compound & symmetry & system & method & result & experimental value \\
\hline
CoU$_2$O$_6$ & Immm & - & r2SCAN+U & magnetic moment per atom 0.00 μ_B/atom & - \\
Mn3Pd4Sn & I4/mmm & - & r2SCAN & computed band-gap energy 0.00 eV & - \\
AgBiS2 & R-3m & - & r2SCAN & ρ 7.11 g/cm3; energy above the lowest-energy combination of other phases 8 meV/atom; cohesive energy per atom 3.08 eV atom⁻¹ & AgBiS2 (matildite, P-3m1): density 6.9 g/cm³ (specific gravity of mineral) \\
KAu$_3$S$_2$ & P$\bar{3}$m1 & - & r2SCAN & computed band-gap energy 1.88 eV & - \\
NaCuFe$_2$Se$_3$S & Cm & transition: Néel & r2SCAN fit to orders & Curie-Weiss temperature from energy mapping -1749 K & - \\
Mn2RhGe2 & Pmma & - & a learned potential, on a structure that the potential relaxed and DFT didn't & V$_{MLIP}$ (MLIP-relaxed geometry, not DFT-relaxed) 15.05 Å^3/atom; energy of formation ΔE$_f$ from a machine-learned interatomic potential at the geometry optimized with that potential rather than DFT -0.263 eV atom⁻¹; ML-potential decomposition energy (negative if stable, structure relaxed by the potential and not by DFT) 90 meV/atom & - \\
K$_2$NaCoCl$_6$ & I4/m & - & r2SCAN+rVV10 & average volume per atom 23.4 Å^3/atom & - \\
Fr$_2$NaLaCl$_6$ & R3 & - & r2SCAN0 & computed min. direct gap 7.24 eV; ρ 3.60 g/cm3; energy above the lowest-energy combination of other phases 56 meV/atom & - \\
Fe$_3$GeO$_6$ & R3 & - & r2SCAN+rVV10 & ΔE$_f$ -1.70 eV atom⁻¹ & - \\
Ca$_2$MnCoSi$_2$ & P4/nmm & - & r2SCAN & average volume per atom 19.5 Å^3/atom & - \\
Tl(PF6)Ar2 & P4/mbm & - & r2SCAN & ρ 3.38 g/cm3; energy above the lowest-energy combination of other phases 29 meV/atom; cohesive energy per atom 3.22 eV atom⁻¹ & - \\
cubic perovskite PbTiO$_3$ & - & - & r2SCANh & computed min. direct gap 2.60 eV; computed band gap in the presence of spin-orbit coupling 2.56 eV; ρ 8.34 g/cm3; energy above the lowest-energy combination of other phases 32 meV/atom & PbTiO3 (P4mm): density 7.9 g/cm³ (single crystal) \\
CuMnF$_6$ & P$\bar{1}$ & - & PBE & ρ 3.85 g/cm3; energy above the lowest-energy combination of other phases -42 meV/atom; cohesive energy per atom 3.82 eV atom⁻¹ & - \\
MgCrO$_2$ & P2/c & - & PBE & ΔE$_f$ -2.00 eV atom⁻¹ & - \\
PbBiCu$_4$FeS$_6$ & Pmc2$_1$ & - & r2SCAN & average volume per atom 19.3 Å^3/atom & volume 19.46 Å³/atom (diffraction) \\
wurtzite-stannite Ag$_2$HgSnSe$_4$ & - & - & r2SCAN+rVV10 & ρ 6.39 g/cm3; energy above the lowest-energy combination of other phases 14 meV/atom; cohesive energy per atom 2.93 eV atom⁻¹ & density 6.523 g/cm³ (orthorhombic, calculated from X-ray data) \\
KMoReO$_6$ & P4mm & - & r2SCAN & ΔE$_f$ -2.01 eV atom⁻¹ & - \\
CuGe2P3 & Imm2 & - & HSE06 & computed band-gap energy 0.33 eV & CuGe2P3 (phase not stated): band gap 0.9 eV (298 K) \\
CoMnO4 & I41md & - & r2SCAN+U & computed band-gap energy 0.50 eV & - \\
β-SrCN$_2$ & R$\bar{3}$m & - & HSE06 & ΔE$_f$ -0.86 eV atom⁻¹ & SrCN2 (phase not stated): formation enthalpy -72.5 kcal/mol (298 K) \\
NaGdO2 & R-3m & - & PBE & magnetic moment per atom 0.00 μ_B/atom & - \\
GeSb4Se4 & P-3m1 & - & r2SCAN+D4 & ρ 5.87 g/cm3; energy above the lowest-energy combination of other phases 39 meV/atom; density of states at the Fermi energy 0.01 per eV per atom & - \\
MgBe$_2$BP$_3$O$_{12}$ & C2 & - & HSE06 & computed min. direct gap 7.95 eV; ρ 2.62 g/cm3; energy above the lowest-energy combination of other phases 36 meV/atom & - \\
Li$_2$RhIn$_2$ & R$\bar{3}$m & - & r2SCAN & ρ 6.77 g/cm3; energy above the lowest-energy combination of other phases -12 meV/atom; density of states at the Fermi energy 0.35 per eV per atom & - \\
LiAl$_2$Te$_3$I & Cm & - & HSEsol & magnetic moment per atom 0.00 μ_B/atom & - \\
Gd$_2$Pt$_{11}$ & P6/mmm & - & PBE & ΔE$_f$ -0.62 eV atom⁻¹ & - \\
LuMgCu & P-62m & no spin & r2SCAN & ΔE$_f$ -0.19 eV atom⁻¹ & - \\
Dy$_2$NiB$_6$ & P4/mbm & - & PBE & ΔE$_f$ -0.56 eV atom⁻¹ & - \\
SrAg$_3$In$_2$ & P6/mmm & spin-unpolarized & r2SCAN & computed band-gap energy 0.00 eV & - \\
Ag$_2$MnGeS$_4$ & I$\bar{4}$ & - & r2SCAN & magnetic moment per atom 0.00 μ_B/atom & - \\
W$_2$Mo$_2$N$_3$F$_9$ & P1 & - & r2SCAN+U & magnetic moment per atom 0.00 μ_B/atom & - \\
Ac$_2$Ti$_2$As$_2$O$_3$ & I4/mmm & - & r2SCAN & shear modulus G 57 GPa & - \\